First-principles data

Compound & Space group & System & Functional & Remark & Result & expt. \\
\hline
Al6AsP3Sb2 & P1, triclinic & - & PBEsol & without LO-TO splitting & maximum zone-center phonon frequency (no LO-TO splitting) 421 cm-1 & - \\
rhombohedral PbZrO3 & R3m, rhombohedral & - & HSE06 & - & calculated smallest direct gap 4.210 eV & - \\
MoIr & Cmmm, orthorhombic & - & r²SCAN & - & lowest zone-center optical phonon frequency (negative if imaginary) -106.3 cm-1 & - \\
LiPbN & P63mc, hexagonal & - & HSE06 & - & calculated band gap Eg 1.77 eV & - \\
Li2AcAlSe3S & Cm & - & PET-OMat-S+D3(BJ) (machine-learned potential) & - & cell volume per atom 22.0 Å³ per atom & - \\
Sr2SSe & R-3m, rhombohedral & - & r²SCAN & - & cell volume per atom 29.2 Å³ per atom & - \\
Mg2SeTe & I-42d, tetragonal & +2.4% (001) biaxial strain, out-of-plane dimension fixed & PBEsol & - & E(ε) − E(0) 8.918 meV per atom; mean in-plane stress σ∥ (positive = tensile) 1.922 GPa & - \\
Ga2SbP & P-4m2, tetragonal & - & DSH+SOC & - & calculated band gap Eg 0.63 eV & - \\
Na2CaHfTe4 & P2/m, monoclinic & P = 2 GPa & TASK & - & calculated smallest direct gap 0.961 eV & - \\
Y2WMo & P4mm, tetragonal & - & LDA & - & cell volume per atom 21.5 Å³ per atom & - \\
orthorhombic Cu2GeSe3 & Imm2, orthorhombic & - & LDA & - & cell volume per atom 20.8 Å³ per atom & Cu2GeSe3 (Cc): volume = 21.48 Å³/atom (293 K, diffraction) \\
ZrTi2S3Se3 & P3m1, trigonal & - & rVV10 & - & elastic constant C33 45.66 GPa; elastic constant C44 12.07 GPa; Hill-averaged Poisson ratio 0.243 & - \\
Pb7Si & P-43m, cubic & - & r²SCAN & - & electronic density of states near the Fermi level (within about 0.2 eV) 0.242 states/eV per atom & - \\
Pr2AlNiO6 & R-3 & - & HSE06 & doubtful: it includes the strain energy of another functional's geometry & mixing enthalpy with respect to R-3c PrNiO3 and R-3c PrAlO3 77.41 meV per atom & - \\
Hf4AlPC2 & P-6m2, hexagonal & - & AM05 & - & calculated band gap Eg 0.00 eV & - \\
GaPSiS & P3m1, trigonal & - & PET-OMat-S+D3(BJ) (machine-learned potential) & - & elastic constant C44 16.96 GPa; Hill-averaged Poisson ratio 0.204 & - \\